- germanium(IV) selenide, sheet: PBE+D3(BJ) (remark: doubtful) electronic density of states near the Fermi level (within about 0.2 eV) 0.296 states/eV per atom
- Ta in Im-3m: PBEsol+SOC electronic density of states near the Fermi level (within about 0.2 eV) 1.411 states/eV per atom, average v_F 5.729 10⁵ m/s
- C3HfSi3Sn in P3m1: PBEsol electronic density of states near the Fermi level (within about 0.2 eV) 0.337 states/eV per atom
- AgClInP in P-6m2, at p = 6 GPa: PBE electronic density of states near the Fermi level (within about 0.2 eV) 0.462 states/eV per atom, average v_F 5.549 10⁵ m/s
- AgCu3Ni2Sn2 in Pm: r2SCAN electronic density of states near the Fermi level (within about 0.2 eV) 0.410 states/eV per atom
- CNRuTi in R3m: r2SCAN electronic density of states near the Fermi level (within about 0.2 eV) 0.587 states/eV per atom, average v_F 2.747 10⁵ m/s
- NbPtSi2 in P21/m, at 6 GPa: PBEsol electronic density of states near the Fermi level (within about 0.2 eV) 0.415 states/eV per atom
- BaMn2Sb2 in I4/mmm, +2.4% [110] uniaxial strain, lateral dimensions fixed: PBEsol (remark: not the ground state) electronic density of states near the Fermi level (within about 0.2 eV) 0.877 states/eV per atom, spin polarization around the Fermi energy -42.51 %, largest local spin magnetic moment μ_spin 3.432 μ_B, E_strained − E_unstrained 3.195 meV atom⁻¹, uniaxial normal stress (compression negative) 1.715 GPa [experiment: BaMn2Sb2 (I4/mmm): ordered moment 3.83 μB (for Mn, at 6 K, by neutron diffraction, on a single crystal)]
- InGaNAs in R3m, +2.4% biaxial strain in the (0001) plane: PBEsol electronic density of states near the Fermi level (within about 0.2 eV) 0.258 states/eV per atom
- NbMoS4, sheet, +3% uniaxial strain in its plane, at right angles to a shortest lattice vector, other dimensions held: PBEsol electronic density of states near the Fermi level (within about 0.2 eV) 0.461 states/eV per atom, E_strained − E_unstrained 9.644 meV atom⁻¹, σ_2D (uniaxial, tensile positive) 3.463 N/m
- La2LiNiSb4 in P-4m2, +1% (100) biaxial strain: PBE electronic density of states near the Fermi level (within about 0.2 eV) 0.434 states/eV per atom, E_strained − E_unstrained 1.777 meV atom⁻¹, direction-averaged in-plane stress σ_ip (positive for tension) 1.097 GPa
- AsFe6Ga in P-6m2, FM state: PBE electronic density of states near the Fermi level (within about 0.2 eV) 0.697 states/eV per atom, spin polarization around the Fermi energy -11.75 %, largest local spin magnetic moment μ_spin 2.291 μ_B
- Pd2Sb2Sr in I4/mmm, at p = 8 GPa: LDA electronic density of states near the Fermi level (within about 0.2 eV) 0.342 states/eV per atom
- IrPdSi4Ti2 in Pm, +0.75% strain applied along the [010] axis: PBE electronic density of states near the Fermi level (within about 0.2 eV) 0.559 states/eV per atom, E_strained − E_unstrained 0.255 meV atom⁻¹, uniaxial normal stress (compression negative) 0.793 GPa
- BiITa in P3m1: PBE+D3(BJ) electronic density of states near the Fermi level (within about 0.2 eV) 0.729 states/eV per atom, average v_F 3.961 10⁵ m/s
- ClMoPZr in Pmm2: PBE+D3(BJ) electronic density of states near the Fermi level (within about 0.2 eV) 0.459 states/eV per atom, average v_F 2.672 10⁵ m/s
- CoFeMn2 in P4mm, -1.5% (110) biaxial strain: PW91 electronic density of states near the Fermi level (within about 0.2 eV) 1.005 states/eV per atom, average v_F 1.869 10⁵ m/s, spin polarization around the Fermi energy 54.41 %, largest local spin magnetic moment μ_spin 2.566 μ_B
- δ-tungsten mononitride in P-6m2, +3.6% [1-100] uniaxial strain, lateral dimensions fixed: LDA electronic density of states near the Fermi level (within about 0.2 eV) 0.512 states/eV per atom, average v_F 6.989 10⁵ m/s, uniaxial normal stress (compression negative) 22.67 GPa
- trizinc diarsenide in Pn-3m: AM05 electronic density of states near the Fermi level (within about 0.2 eV) 0.195 states/eV per atom
- MoS4Zr in P2/m, at p = 8 GPa: rev-vdW-DF2 electronic density of states near the Fermi level (within about 0.2 eV) 0.530 states/eV per atom
- orthorhombic nickel monosilicide in Pnma, +1.6% (001) biaxial strain: LDA electronic density of states near the Fermi level (within about 0.2 eV) 0.255 states/eV per atom
- LaLiGa3 in I-4m2: LDA electronic density of states near the Fermi level (within about 0.2 eV) 0.305 states/eV per atom
- LuIn2Ga in P4/mmm, +1.6% uniaxial strain along [100]: WC electronic density of states near the Fermi level (within about 0.2 eV) 0.395 states/eV per atom, average v_F 7.481 10⁵ m/s
- cubic perovskite BRh3Y, +3% (110) biaxial strain: PBEsol electronic density of states near the Fermi level (within about 0.2 eV) 0.707 states/eV per atom, E_strained − E_unstrained 25.96 meV atom⁻¹, direction-averaged in-plane stress σ_ip (positive for tension) 9.416 GPa
- FeInO3 in Pm-3m: r2SCAN electronic density of states near the Fermi level (within about 0.2 eV) 0.435 states/eV per atom, spin polarization around the Fermi energy -36.67 %, largest local spin magnetic moment μ_spin 3.052 μ_B
- Ba2FeNbO6 in P4/mmm, -1.5% biaxial strain in the (001) plane: LDA+U (remark: not the ground state) electronic density of states near the Fermi level (within about 0.2 eV) 0.054 states/eV per atom, spin polarization around the Fermi energy 18.64 %, largest local spin magnetic moment μ_spin 4.217 μ_B
- CdNi2Ru in Fm-3m: RPBE electronic density of states near the Fermi level (within about 0.2 eV) 1.419 states/eV per atom, average v_F 1.831 10⁵ m/s, spin polarization around the Fermi energy -61.62 %, largest local spin magnetic moment μ_spin 1.423 μ_B
- TiTaNb2Ru4 in Amm2, at 6 GPa: PBE electronic density of states near the Fermi level (within about 0.2 eV) 0.924 states/eV per atom
- AlCo2CuO4 in C2/m, at p = 6 GPa: PBE electronic density of states near the Fermi level (within about 0.2 eV) 0.322 states/eV per atom
- CoAs in Pnma, +3% biaxial strain in the (001) plane: PW91 electronic density of states near the Fermi level (within about 0.2 eV) 0.661 states/eV per atom, spin polarization around the Fermi energy 2.48 %, largest local spin magnetic moment μ_spin 0.134 μ_B
- AgZn in P4/mmm: TPSS electronic density of states near the Fermi level (within about 0.2 eV) 0.244 states/eV per atom, average v_F 14.34 10⁵ m/s
- SSe3Ti2 in Cm: PBE+D3(BJ) electronic density of states near the Fermi level (within about 0.2 eV) 0.259 states/eV per atom